When Cr2CaBaO6 (space group P4/mmm) is calculated with MACE-MPA-0 (machine-learned potential) (remark: not the ground state), the bulk modulus is 141 GPa.

When PtCo3Si4 (space group R3) is calculated with PET-OMat-S (machine-learned potential), the bulk modulus is 206 GPa.

We ran SevenNet-l3i5 (machine-learned potential) on ZrCrAgSe4 (space group P2/m) and found that its bulk modulus is 45 GPa.

We ran PET-MAD-S 1.6 (machine-learned potential) on PbCs2F6 (space group Fm-3m) and found that its bulk modulus is 15 GPa.

Experiment gives TiO2 (I41/amd) a bulk modulus of 183 GPa (anatase). When anatase TiO2 (space group I41/amd) is calculated with MACE-MPA-0 (machine-learned potential), the bulk modulus is 176 GPa.

When Ni2IrFe (space group P-3m1) is calculated with PET-OMat-S (machine-learned potential), the bulk modulus is 214 GPa.

We ran rev-vdW-DF2 on Heusler Pd2LiGe and found that its bulk modulus is 121 GPa.

We ran GGA-PBE on BiLiO3 (space group R-3c) and found that its bulk modulus is 106 GPa.

We ran PET-OMAD-S (machine-learned potential) on Al3PAsSb (space group P3m1) and found that its bulk modulus is 63 GPa.

When VTaN2 (space group P-3m1) is calculated with MACE-MPA-0 (machine-learned potential), the bulk modulus is 273 GPa.

We ran SevenNet-l3i5 (machine-learned potential) on AlTiY2O6 (space group P4/mmm) and found that its bulk modulus is 204 GPa.

Experimentally, unstrained AlP (F-43m) has a bulk modulus of 95 GPa. When zinc-blende AlP (using the GaP cell parameters) is calculated with GGA-PBE, the bulk modulus is 77 GPa.

When LaCsSb2O7 (space group P4/mmm) is calculated with SevenNet-l3i5 (machine-learned potential), the bulk modulus is 72 GPa.

When AlCoRu (space group I4mm) is calculated with PET-OMat-S (machine-learned potential), the bulk modulus is 180 GPa.

Experiment gives ThS (Fm-3m) a bulk modulus of 145 GPa (NaCl type, isothermal, average of Murnaghan and Birch fits, high-pressure synchrotron XRD). We ran r²SCAN on rock-salt ThS and found that its bulk modulus is 124 GPa.

As measured, Pd (Fm-3m) has a bulk modulus of 176 GPa (cast). We ran revPBE on Pd and found that its bulk modulus is 157 GPa.

We ran PET-OMat-S (machine-learned potential) on V2Ti3C2N3 (space group R3m) and found that its bulk modulus is 267 GPa.

When SnZnO3 (space group C2/m) is calculated with rigid-ion Morse (force field), the bulk modulus is 150 GPa.

We ran PET-MAD-S 1.6 (machine-learned potential) on SnSi5C6 (space group P3m1) and found that its bulk modulus is 197 GPa.

We ran SevenNet-l3i5 (machine-learned potential) on IrCu7 (space group P4/mmm) and found that its bulk modulus is 163 GPa.

When B2 InPd is calculated with r²SCAN, the bulk modulus is 133 GPa.

When BiMgCs (space group P4/nmm) is calculated with PBEsol+SOC, the bulk modulus is 16 GPa.

In the lab, ZrS2 (P-3m1) shows a bulk modulus of 32.7 GPa (powder, synchrotron XRD without pressure medium). We ran PET-OMAD-S (machine-learned potential) on ZrS2 (space group P21/c) and found that its bulk modulus is 60 GPa.

When PtS2 (space group P-3m1) is calculated with DFT-LDA, the bulk modulus is 87 GPa.

Experiment gives NbAs (I41md) a bulk modulus of 179.6 GPa (tetragonal, powder, 300 K, high-pressure XRD). We ran GGA-PBEsol on NbAs (space group I41md) and found that its bulk modulus is 177 GPa.

In experiments on ZnSe (zincblende, F-43m), the bulk modulus is 62 GPa (ultrasonic). We ran GGA-PBEsol on wurtzite ZnSe and found that its bulk modulus is 65 GPa.

When Li2KPS4 (space group I-42m) is calculated with MACE-MPA-0 (machine-learned potential), the bulk modulus is 29 GPa.

When L12 InLa3 is calculated with GGA-PBEsol, the bulk modulus is 43 GPa.

Experimentally, CuBaO2 (Im-3m) has a bulk modulus of 114 GPa. When CuBaO2 (space group Pmma) is calculated with MACE-MPA-0 (machine-learned potential), the bulk modulus is 83 GPa.

When AlGaIn3As5 (space group R3m) is calculated with MACE-MPA-0+D3(BJ) (machine-learned potential), the bulk modulus is 61 GPa.

We ran GGA-PBEsol on Ni2AsBr (space group P-4m2) and found that its bulk modulus is 82 GPa.

In experiments on BaO2 (I4/mmm), the bulk modulus is 105 GPa. When tetragonal BaO2 (space group I4/mmm) is calculated with MACE-MPA-0 (machine-learned potential), the bulk modulus is 84 GPa.